DFT results

| crystal | symmetry | functional | volume [Å³/atom] | lab value |
|---|---|---|---|---|
| B20 NiSi | P213, cubic | DFT-PBE | 11.6 | NiSi (Pnma): volume = 12.10 Å³/atom (diffraction) |